Computed values

[r²SCAN] Rb6W2O9 (I4/m): bulk modulus = 19 GPa
[HSE06] magnesium telluride (MgTe) (Pnma): calculated least direct gap = 2.93 eV, calculated band gap with spin-orbit coupling = 2.75 eV [measured: MgTe (F-43m): band gap 3.5 eV (quoted in the Experimental column of Table 1); MgTe (phase not stated): band gap 3.49 eV]
[r²SCAN] Cu₃Pt₃Ru₄Ir₂O₂₄ (P2): bulk modulus = 214 GPa
[r²SCAN] niobium dioxide bromide (NbO₂Br) (P4/n), (100)-oriented surface: surface energy = 0.20 J/m²
[r2SCAN+U] scheelite-type strontium molybdate: shear modulus = 36 GPa, Young's modulus = 92 GPa [measured: shear modulus 36.37 GPa (298 K, Hill average from single-crystal elastic constants, ultrasonic pulse), Young's modulus 87 GPa]
[r2SCAN+rVV10] CsBa₅Ti₁₇NbSb₂₄ (Fmm2): density = 6.49 g/cm³, energy above competing phases = 1 meV/atom, cohesive energy = 4.27 eV/atom, states at Fermi level = 0.35 per eV per atom
[r²SCAN] LaSiAsO6 (P312), (20-21) surface: surface energy = 1.13 J/m²
[r²SCAN] Pb6BiCuTi16O40 (P1), (110) surface: surface energy = 0.57 J/m²
[r²SCAN] (001)-oriented Cu₂CdSiTeSe₃ surface (Cm): surface energy = 0.29 J/m²
[r²SCAN] weberite-type Y₃TaO₇ (C222₁): energy of formation = -3.71 eV per atom
[r²SCAN] Cr₂GeB₂ (P-4m2): density = 6.53 g/cm³, cohesive energy = 4.85 eV/atom, states at Fermi level = 0.509 per eV per atom
[r²SCAN] barium trititanate (BaTi₃O₇) (P2₁/m): net moment = 0.00 μB per atom
[r2SCAN+rVV10] CsRb₂VSe₃S (Cmc2₁): density = 3.77 g/cm³, energy above competing phases = 64 meV/atom, cohesive energy = 3.59 eV/atom
[r2SCAN+U+rVV10] (010)-oriented triclinic copper metavanadate surface: surface energy = 0.84 J/m²
[r²SCAN] K6LiAl3Ge2O12 (P1), (111) surface (remark: may be polar): surface energy = 0.90 J/m²
[r²SCAN] (20-21)-oriented Mg₂RhTe₃ surface (P6₃/mmc): surface energy = 0.42 J/m²
[HSE06+D3] BaSnS₂ (P2₁/c): energy of formation = -1.44 eV per atom
[HSE06] La₂ThTiO₇ (Cmcm): calculated band gap = 4.47 eV
[HSEsol] Sr4BiSe2I (I4/mmm): calculated least direct gap = 1.51 eV, density = 5.13 g/cm³, energy above competing phases = 78 meV/atom
[r2SCAN+U] CsLiCu₂Si₄O₁₂ (C2/m): net moment = 0.00 μB per atom
[r2SCAN+rVV10] radium carbonate (RaCO₃) (Pnma), (101)-oriented surface: surface energy = 0.51 J/m²
[HSE06] ScHf4TaO12 (Cmm2): energy of formation = -3.50 eV per atom
[the study of doping limits (r2SCAN, against HSE06's band edges)] Au₂ScInO₄ (P-3m1): p-type doping limit above the valence-band top = -0.82 eV, n-type doping limit below the conduction-band bottom = 0.25 eV
[DD-r2SCANH with spin-orbit coupling] SrGeO3 (Pm-3m): calculated band gap = 3.05 eV [measured: band gap 2.7 eV (cubic perovskite)]